## tetragonal Ga₇SrP (space group I4mm)
GGA-PBEsol results
theoretical bandgap: 0.00 eV

## monoclinic TeS₇ (space group Cm)
HSE results
theoretical bandgap: 2.95 eV

## orthorhombic CuLa₂Ge₆ (space group Amm2)
r²SCAN results
transport spin polarisation P_t (negative for minority spin): 0.0 %
smallest principal value of the plasma frequency tensor: 2.26 eV
largest principal value of the plasma frequency tensor: 4.19 eV
resistivity × mean free path (ρλ): 26.7 10⁻¹⁶ Ω m²
ρλ along the best axis: 20.4 10⁻¹⁶ Ω m²
ρ_0λ along the worst transport axis: 48.3 10⁻¹⁶ Ω m²

## double perovskite ScBa₂SbO₆
HSE results
theoretical bandgap: 5.43 eV
measured: band gap = 4.2 eV (powder, diffuse reflectance)

## monoclinic Tl₂Te₃ (space group C2/c), gap: own, wavelength: 589, thickness: 500
r2SCAN+rVV10 with independent particles and r2SCAN+rVV10's gap, at long wavelengths results
static refractive index in the independent-particle approximation: 4.35
zero-frequency birefringence at the independent-particle level: 0.666

## Pb2GaTaO6 (space group R3)
r²SCAN results
mass per unit volume: 10.01 g/cc
signed distance to the hull of all other phases (positive above): 48 meV atom⁻¹
cohesive energy (E_coh): 5.47 eV/atom

## rhombohedral TaRbB₆O₁₂ (space group R3̄c)
HSE results
theoretical minimum direct band gap: 6.57 eV

## rhombohedral SnHf₂Te₂ (space group R3̄m)
r2SCAN+rVV10 results
volume: 27.9 Å^3/atom